First-principles data

| Compound | Space group | Functional | Remark | ΔE<sub>f</sub> [eV per atom] | observed |
|---|---|---|---|---|---|
| monoclinic Sr<sub>3</sub>Cd<sub>2</sub>P<sub>4</sub> | C2/m | r2SCAN-L | doubtful: it includes the strain energy of another functional's geometry | -0.90 | - |
| triclinic Ba<sub>4</sub>Si<sub>2</sub>SeS<sub>7</sub> | P1 | PBEsol | - | -1.66 | - |
| rhombohedral gallium antimonide | R-3m | r2SCAN+SOC | doubtful: it includes the strain energy of another functional's geometry | -0.15 | GaSb (F-43m): formation enthalpy -41.9 kJ/mol, or -0.217 eV per atom |
| Zr3Ti3CoSeS | P-6 | LAK | doubtful: it includes the strain energy of another functional's geometry | -0.71 | - |